DFT results

compound  symmetry  case  theory  remark  volume [Å³/atom]  expt.
triclinic tetrathiafulvalene (C₆H₄S₄)  -  under 4.5 GPa pressure  HSE06+D3  -  11.8  C6H4S4 (P-1) at ambient pressure: volume = 14.46 Å³/atom (100 K, diffraction)
2H-tantalum disulphide  -  +0.5% biaxial strain parallel to (0001)  r2SCAN+D3(BJ)-ATM  -  19.6  unstrained TaS2 (P63/mmc): volume = 19.18 Å³/atom (diffraction)
Ti2CrIr2NiAl2  P-4m2  -  BEEF-vdW  -  13.9  -
φ-AgIn2  I4/mcm  -1.5% uniaxial strain along [001]  LDA  -  20.9  unstrained AgIn2 (I4/mcm): volume = 22.17 Å³/atom (diffraction)
RbAlP  C2/m, no. 12  -  PET-MAD-S 1.6 (machine-learned potential)  -  26.0  -
MoPt₃  Pmmm, no. 47  -  r2SCAN+SOC  -  15.2  -
FeGe4O4  Ibam  -  rev-vdW-DF2  doubtful: two programs disagree under rev-vdW-DF2  15.6  -
Al₄InP₂Sb₃  Imm2, no. 44  under uniaxial strain of -0.75% in the [001] direction  PBEsol  -  26.3  -
PbV2O6  P-31m  -  HSE06  -  12.7  -
MgBi2O6  C2/m  -  PBEsol  -  13.8  -
Sr₂RuRhO₆  R-3, no. 148  -  CHGNet 0.3.0 (machine-learned potential)  -  12.6  -
AlS  P63/mmc  -  r2SCAN+D3(BJ)  -  21.6  -
Co₄Ni₃Cu  P2/m, no. 10  under uniaxial strain of +1% in the [010] direction  SevenNet-l3i5 (machine-learned potential)  -  11.0  -
Au₂ZnSiSeTe₃  P1, no. 1  -  PBEsol  -  28.0  -
Mo5Ag3  Cmm2  -  PET-OMat-S (machine-learned potential)  -  16.4  -
Cu₂SiSe₃  Cc, no. 9  -  PBEsol  -  20.4  -
Ti5Pb  Cmmm  +1% biaxial strain in the (001) plane  PET-OMat-S (machine-learned potential)  -  18.5  -
CoCu₄Al₇  Cmm2, no. 35  under 16 GPa pressure  r2SCAN  -  12.4  -
β-Y₂NCl₃  C2/m, no. 12  under uniaxial strain of +1.2% in the [010] direction  PBEsol  -  22.3  unstrained Y2NCl3 (C2/m): volume = 21.86 Å³/atom (diffraction)
Pt (platinum)  R-3m, no. 166  -  PET-OMat-S (machine-learned potential)  -  15.7  Pt (Fm-3m): volume = 15.09 Å³/atom (diffraction)
Ca₄Ni₄Cd  C2/m, no. 12  -  r2SCAN+rVV10  -  20.7  -
Ba2Li3Se2Te2  I4/mmm  -  r2SCAN  -  28.2  -
Y₄CoNi₃Sn₂  Cm, no. 8  -0.5% biaxial strain parallel to (010)  PET-MAD-S 1.6 (machine-learned potential)  -  20.2  -
C₁₀H₄N₂S₂  P2₁/c, no. 14  +3% biaxial strain parallel to (010)  rVV10  -  12.6  unstrained C10H4N2S2 (P21/c): volume = 12.86 Å³/atom (293 K, diffraction)
Hg₈SeTe₇  Pmm2, no. 25  -2.4% biaxial strain parallel to (001)  Stillinger-Weber (force field)  -  32.3  -
Ir₂CoAl₃  P4/mmm, no. 123  -  PBEsol  -  12.7  -
A15 niobium-three-tin  Pm-3n, no. 223  under uniaxial strain of +1.6% in the [001] direction  PBEsol  -  18.2  unstrained Nb3Sn (Pm-3n): volume = 18.42 Å³/atom (diffraction)
Hg₄Se₂STe  I-42m, no. 121  -  PET-OMat-S (machine-learned potential)  -  31.2  -
WNi3  P4/mmm  -  r2SCAN  -  11.9  -
Pd3P2O8  P-1  -  HSE06  -  14.1  -
Zr₄CoNi  I422, no. 97  -  PBEsol  -  17.6  -
Cd₂Mg₃Se₅  I-4m2, no. 119  -  PBEsol  -  27.0  -